First-principles data

We ran r2SCAN+D3(BJ) on Bi2As3P3S12 (Pm) and found that its highest Γ-point phonon frequency of the simulation cell is 497.2 cm-1.
When HgPb<sub>3</sub>S<sub>4</sub> (P-43m) is calculated with DFT-LDA, the highest Γ-point phonon frequency of the simulation cell is 270.7 cm-1.
When Cu<sub>2</sub>HgSiSe<sub>2</sub>S<sub>2</sub> (Fmm2) is calculated with GAM, the highest Γ-point phonon frequency of the simulation cell is 472.9 cm-1 and the excess enthalpy over a mechanical mixture of I-42m Cu<sub>2</sub>HgSiS<sub>4</sub> and I-42m Cu<sub>2</sub>HgSiSe<sub>4</sub> is 3.432 meV atom⁻¹.
When BiSbTe<sub>2</sub>I<sub>2</sub> (Pm) is calculated with PET-OMat-S+D3(BJ) (machine-learned potential), the highest Γ-point phonon frequency of the simulation cell is 169.9 cm-1 and the excess enthalpy over a mechanical mixture of P3m1 BiTeI and P3m1 SbTeI is -0.538 meV atom⁻¹.
We ran r2SCAN meta-GGA on Pb<sub>4</sub>Se<sub>2</sub>STe (Cmmm) and found that its highest Γ-point phonon frequency of the simulation cell is 165.9 cm-1.
When Cu<sub>2</sub>In<sub>2</sub>TeS<sub>3</sub> (C2) is calculated with DFT-LDA, the highest Γ-point phonon frequency of the simulation cell is 313.7 cm-1 and the excess enthalpy over a mechanical mixture of I-42d CuInS<sub>2</sub> and I-42d CuInTe<sub>2</sub> is 25.09 meV atom⁻¹.
When triclinic Cd5 S1 Se3 Te1 (P1, No. 1) is calculated with HSE06 hybrid DFT, the highest Γ-point phonon frequency of the simulation cell is 258.5 cm-1 and the excess enthalpy over a mechanical mixture of I-4 Cd<sub>5</sub>STe<sub>4</sub> and I-4 Cd<sub>5</sub>SSe<sub>4</sub> is 5.047 meV atom⁻¹.
When Cs<sub>2</sub>SnGeF<sub>2</sub>Br<sub>4</sub> (Pm) is calculated with DFT (PBEsol) (remark: doubtful: two programs disagree under PBEsol), the highest Γ-point phonon frequency of the simulation cell is 486.6 cm-1.
When In3GaAsPSb2 (Cm) is calculated with r2SCAN meta-GGA, the highest Γ-point phonon frequency of the simulation cell is 329.8 cm-1 and the excess enthalpy over a mechanical mixture of Cm In<sub>3</sub>GaAs<sub>2</sub>Sb<sub>2</sub> and Cm In<sub>3</sub>GaP<sub>2</sub>Sb<sub>2</sub> is -0.762 meV atom⁻¹.
When SBN50 (BaSrNb<sub>4</sub>O<sub>12</sub>) (P2/m) is calculated with r2SCAN meta-GGA, the highest Γ-point phonon frequency of the simulation cell is 844.9 cm-1.
We ran PET-OMat-S (machine-learned potential) on TiZr<sub>2</sub>N (Immm) and found that its highest Γ-point phonon frequency of the simulation cell is 618.6 cm-1.
We ran GAM on CsTaF<sub>3</sub> (Pm-3m) (lattice fixed to that of CsVF<sub>3</sub>) (remark: doubtful: the cells may be in different spin or electronic states, so their differences needn't come from the stated change) and found that its highest Γ-point phonon frequency of the simulation cell is 403.2 cm-1.
When face-centered cubic ruthenium is calculated with DFT (PBEsol), the highest Γ-point phonon frequency of the simulation cell is 156.4 cm-1, the ν<sub>VRH</sub> is 0.251, the polycrystalline longitudinal sound velocity is 7.015 km s⁻¹, the v<sub>t</sub> (polycrystal) is 4.044 km s⁻¹ and the θ<sub>D</sub>^el is 563.1 K. In the lab, Ru (P63/mmc) shows a longitudinal speed of sound of 6.78 km/s (single crystal, 295 K). In the lab, Ru (hcp, P63/mmc) shows a Poisson's ratio of 0.25 (298 K, annealed) and a transverse speed of sound of 3740 m/s. In the lab, Ru (hexagonal, P63/mmc) shows a Debye temperature of 600 K (approximate).
We ran DFT-LDA on AgGa<sub>2</sub>AsS<sub>2</sub> (I-4m2) and found that its highest Γ-point phonon frequency of the simulation cell is 346.8 cm-1.
We ran r2SCAN+D3(BJ)-ATM on BaSrTlTaO<sub>6</sub> (F-43m) and found that its highest Γ-point phonon frequency of the simulation cell is 839.4 cm-1.
When Ca<sub>2</sub>AsPS<sub>6</sub> (R3) is calculated with HSE06+D3, the highest Γ-point phonon frequency of the simulation cell is 585.9 cm-1 and the excess enthalpy over a mechanical mixture of R-3 CaPS<sub>3</sub> and R-3 CaAsS<sub>3</sub> is 3.187 meV atom⁻¹.
When ZrTiGe<sub>2</sub>O<sub>8</sub> (Immm) is calculated with r2SCAN+D3(BJ)-ATM, the highest Γ-point phonon frequency of the simulation cell is 838.1 cm-1.
We ran DFT (PBEsol) on Ga<sub>2</sub>BiSb (P-4m2) and found that its highest Γ-point phonon frequency of the simulation cell is 203.1 cm-1 and its excess enthalpy over a mechanical mixture of F-43m GaSb and F-43m GaBi is 7.039 meV atom⁻¹.
When ordered Sn<sub>0.25</sub>Ge<sub>0.75</sub>Te (R3m) is calculated with PET-MAD-S 1.6 (machine-learned potential), the highest Γ-point phonon frequency of the simulation cell is 143.0 cm-1 and the excess enthalpy over a mechanical mixture of R3m GeTe and R3m SnTe is 16.75 meV atom⁻¹.
We ran r2SCAN meta-GGA on MgBe<sub>2</sub>S<sub>3</sub> (Cc) and found that its highest Γ-point phonon frequency of the simulation cell is 559.6 cm-1.
When ScSeCl (Pmmn) is calculated with DFT-LDA, the highest Γ-point phonon frequency of the simulation cell is 327.7 cm-1.
We ran SevenNet-l3i5 (machine-learned potential) on Na<sub>2</sub>SnZrS<sub>4</sub> (P2/m) and found that its highest Γ-point phonon frequency of the simulation cell is 273.9 cm-1.
When GaIn3As2PSb (Pm) is calculated with r2SCAN meta-GGA, the highest Γ-point phonon frequency of the simulation cell is 300.9 cm-1.
We ran HSE06 hybrid DFT on LuMnNiGe<sub>2</sub> (I-4m2) (remark: doubtful) and found that its highest Γ-point phonon frequency of the simulation cell is 305.9 cm-1 and its excess enthalpy over a mechanical mixture of I4/mmm LuMn<sub>2</sub>Ge<sub>2</sub> and I4/mmm LuNi<sub>2</sub>Ge<sub>2</sub> is -0.084 meV atom⁻¹.
We ran PET-MAD-S 1.6 (machine-learned potential) on ordered Sn<sub>0.125</sub>Ge<sub>0.125</sub>Si<sub>0.75</sub> (Pm) and found that its highest Γ-point phonon frequency of the simulation cell is 497.1 cm-1 and its excess enthalpy over a mechanical mixture of P2/m SnSi<sub>3</sub> and P2/m GeSi<sub>3</sub> is 2.419 meV atom⁻¹.
We ran HSE06 hybrid DFT on CdMgZn3STe4 (Cm) and found that its highest Γ-point phonon frequency of the simulation cell is 297.5 cm-1 and its excess enthalpy over a mechanical mixture of Imm2 CdZn<sub>4</sub>STe<sub>4</sub> and Imm2 CdMg<sub>4</sub>STe<sub>4</sub> is 12.82 meV atom⁻¹.
We ran r2SCAN meta-GGA on barium thiosilicate (Ba<sub>2</sub>SiS<sub>4</sub>) (P2<sub>1</sub>/m) and found that its highest Γ-point phonon frequency of the simulation cell is 532.4 cm-1.
When LiZnInSe<sub>3</sub> (P1) is calculated with HSE06 hybrid DFT, the highest Γ-point phonon frequency of the simulation cell is 376.5 cm-1.
We ran DFT-LDA on magnesium oxide (MgO) (P4<sub>2</sub>/mnm) and found that its highest Γ-point phonon frequency of the simulation cell is 624.6 cm-1.
We ran r2SCAN+D4 on CsRb<sub>2</sub>SbF<sub>6</sub> (R3) and found that its highest Γ-point phonon frequency of the simulation cell is 464.2 cm-1.
We ran PET-MAD-S 1.6 (machine-learned potential) on InAl<sub>2</sub>As<sub>2</sub>Sb (Imm2) and found that its highest Γ-point phonon frequency of the simulation cell is 356.1 cm-1.
We ran HSE06+D3(BJ) on ZrVBr<sub>6</sub> (P-31m) (P = 4.5 GPa) and found that its highest Γ-point phonon frequency of the simulation cell is 307.1 cm-1 and its maximum local spin moment is 2.496 μB.